First-principles data

With r²SCAN+D3(BJ), we obtain for TaYSe2S4 (space group Pm) an average volume per atom of 21.8 Å³ per atom.
Calculations on SnSi2 (space group Imma) with DFT-PBE yield an average volume per atom of 24.8 Å³ per atom.
With MACE-MPA-0 (machine-learned potential), we obtain for ordered Ga$_{2}$Te$_{0.5}$S$_{1.5}$Se (space group P1) an average volume per atom of 25.9 Å³ per atom.
With vdW-DF, we obtain for TiMo2NiGe8 (space group Pm) an average volume per atom of 17.5 Å³ per atom.
With rev-vdW-DF2, we obtain for 1T-HfS2 (space group P-3m1) an average volume per atom of 22.2 Å³ per atom.
With BLYP, we obtain for PtPdNi2SiGe3 (space group Pm) an average volume per atom of 16.1 Å³ per atom.
Calculations on ordered Al$_{0.5}$In$_{0.5}$N (space group P3m1) with DFT-PBE yield an average volume per atom of 13.3 Å³ per atom.
With CHGNet 0.3.0 (machine-learned potential), we obtain for Fe$_{3}$Co$_{2}$ (space group R-3m) an average volume per atom of 11.4 Å³ per atom.
With DFT-PBEsol, we obtain for CsSnI$_{2}$Cl (space group P4/mmm) an average volume per atom of 42.2 Å³ per atom.
Calculations on Mg$_{2}$CdCl$_{6}$ (space group P-31m) with PBE+D3(BJ) yield an average volume per atom of 23.2 Å³ per atom.
Calculations on PdSn$_{4}$ (space group Ccce) with DFT-PBE yield an average volume per atom of 25.5 Å³ per atom. Experimentally, PdSn4 (Ccce) has a volume of 23.55 Å³/atom (diffraction).
Calculations on HfZrO4 (space group I-4m2) with MACE-MPA-0 (machine-learned potential) yield an average volume per atom of 14.6 Å³ per atom.
Calculations on ordered In$_{0.5}$Ga$_{0.5}$N (space group P3m1) with DFT-PBE yield an average volume per atom of 13.9 Å³ per atom.
With DFT-PBEsol, we obtain for ordered SnSe$_{0.2}$Te$_{0.8}$ (space group R-3m) an average volume per atom of 30.1 Å³ per atom.
With DFT-r2SCAN, we obtain for TaNb3 (space group Fm-3m) an average volume per atom of 18.3 Å³ per atom.
Calculations on Sc$_{2}$BiSbSe$_{4}$Te$_{2}$ (space group Cm) with PBE+D3(BJ) yield an average volume per atom of 26.5 Å³ per atom.